Calculated properties

β-NaFeO2-type GeN2Zn / rSCAN / computed direct gap E_g,dir 2.054 eV; vs experiment: band gap = 3.2 eV (powder, diffuse reflectance at room temperature)